Simulation summary

At the rVV10 level, Mo3SSe4Te [Cm] (biaxial ε∥ = -3.6%, (100) plane) (remark: without LO-TO splitting) shows a highest zone-center phonon frequency of 381 cm-1.

At the DFT (PBEsol) level, GaPTe2Se2 [P1] shows a hole mass (harmonic mean over directions) of 0.254 m_e, a shear modulus (Hill average) of 12.51 GPa, a Young's modulus (Hill average) of 31.36 GPa, a Poisson's ratio (Hill average) of 0.254 and a longitudinal speed of sound in a polycrystal of 2.740 km/s.

According to BLYP, Nb2VMo [Fm-3m] has a volume of 17.0 Å³/atom.

According to r2SCAN meta-GGA, Sr3AgPd2Zn3Ga3 [Cm] has a formation energy of -0.47 eV/atom.

Measurements on unstrained BN (hexagonal layered (h-BN), P63/mmc) find a highest zone-centre phonon of 1365 cm⁻¹ (powder, Raman spectroscopy). At the HSE06 hybrid DFT level, w-boron nitride [P6_3mc] (+1.5% shear deformation between [11-20] and [1-100]) (remark: without LO-TO splitting) shows a highest zone-center phonon frequency of 1156 cm-1.

According to DFT (PBEsol), Sc2InAlN4 [Cmmm] (remark: doubtful) has a mean electron effective mass of 0.27 m_e.

At the r2SCAN meta-GGA level, Ta2CuAs4 [P-4m2] shows a density of states within about 0.2 eV of the Fermi level of 0.355 states/eV per atom.

According to rVV10, YHBrI [P63mc] (remark: without LO-TO splitting) has a highest zone-center phonon frequency of 980 cm-1.

According to vdW-DF-cx, ordered KNaS0.5Se0.5 [P4mm] has a mean electron effective mass of 0.27 m_e.

At the AM05 level, ZrPtGe [F-43m] (-1.5% biaxial strain in the (001) plane) shows a calculated band gap of 1.17 eV.

At the r2SCAN meta-GGA level, Zr3N2 [R-3m] (at 3 gigapascals) shows a lattice constant a of 3.248 Å, a lattice constant c of 23.55 Å, a density of 6.987 g/cm³, a mean distance to the nearest neighbour of 2.287 Å, a shortest distance from Zr to its first shell of neighbours of 2.282 Å and a longest distance from Zr to its first shell of neighbours of 2.296 Å.

According to r2SCAN+D4, MgBeZn2Te4 [R3m] (-1.6% biaxial strain in the (10-10) plane) has a volume of 27.4 Å³/atom.

According to HSE06 hybrid DFT, Ta2WRh [Fm-3m] has a bulk modulus of 261 GPa.

According to r2SCAN meta-GGA, Ta4Nb4NiPd3 [I4mm] has a volume of 16.6 Å³/atom.

According to DFT (PBEsol), Rb3K3TeS2Se3 [R3] (-0.75% uniaxial strain along [1-100]) has a volume of 35.5 Å³/atom.

According to r2SCAN meta-GGA, Sr2Ag2AsPO8 [Amm2] (+2% [010] uniaxial strain) has a longest distance from Ag to its first shell of neighbours of 2.560 Å and a mean transverse strain of -0.533 %.

As measured, unstrained Fe3O4 (Fd-3m) has a volume of 10.53 Å³/atom (8 K, diffraction). At the HSE06 hybrid DFT level, magnetite (ferroferric oxide) [Fd-3m] (+3% [001] uniaxial strain) shows a volume of 10.9 Å³/atom.

At the r2SCAN meta-GGA level, Be3Hg5S6Se2 [P3m1] shows a volume of 22.1 Å³/atom.

According to HSE06 hybrid DFT, magnesium orthostannate [Pbam] has a calculated band gap of 4.69 eV.

According to r2SCAN meta-GGA, SnGe8C3 [Pmm2] has a volume of 18.1 Å³/atom.

In the lab, unstrained BeSe (zincblende, F-43m) shows a smallest direct gap of 5.5 eV (direct gap at zone centre). At the DD-RSH-CAM level, zinc blende beryllium selenide (biaxial ε∥ = -1.6%, (110) plane) shows a calculated smallest direct gap of 5.843 eV.

At the r2SCAN-L level, La2GaCoO6 [R-3] (with the lattice vectors of La2InGaO6) (remark: doubtful: the cell isn't fully relaxed) shows a density of states within about 0.2 eV of the Fermi level of 0.241 states/eV per atom, a spin polarisation near the Fermi level of 96.92 % and a largest spin moment on one atom of 1.915 μB.

At the mBEEF level, LuScSe2 [R3m] shows a density of states within about 0.2 eV of the Fermi level of 0.314 states/eV per atom and a mean Fermi velocity of 3.101 10⁵ m/s.

At the sX-LDA level, AgCd2InSe4 [I-42m] shows a calculated band gap of 1.12 eV.

At the r2SCAN meta-GGA level, Sn3Ge3S3TeSe2 [Cm] (remark: doubtful) shows a mean electron effective mass of 0.22 m_e.

According to r2SCAN meta-GGA, Nb2Ta [C2/m] (ε = +1.5% along [100], all other strain components zero) has a density of states within about 0.2 eV of the Fermi level of 1.419 states/eV per atom and a mean Fermi velocity of 4.730 10⁵ m/s.

According to r2SCAN meta-GGA, ordered Sc0.5In0.25Ga0.25N [Cmmm] (biaxial ε∥ = +2.4%, (100) plane) has a longest distance from Sc to its first shell of neighbours of 2.330 Å and a strain normal to the (100) plane of -0.998 %.

According to rMS-RPBEl, hafnium diphosphide [P6/mmm] has a formation energy of -0.14 eV/atom.

At the HSE06 hybrid DFT level, Zn2Cd2SeTe3 [C2] shows a volume of 30.4 Å³/atom.

At the r2SCAN meta-GGA level, NaKAuP [Ama2] (remark: doubtful: two programs disagree under PBEsol) shows a mean electron effective mass of 0.36 m_e.

At the DFT (PBEsol) level, In2Te [C2/m] (-1.5% biaxial strain in the (001) plane) shows a longest distance from In to its first shell of neighbours of 3.336 Å and a strain normal to the (001) plane of 1.116 %.

At the r2SCAN+rVV10 level, Co2SbAsSe2 [P21] shows a formation energy of -0.34 eV/atom.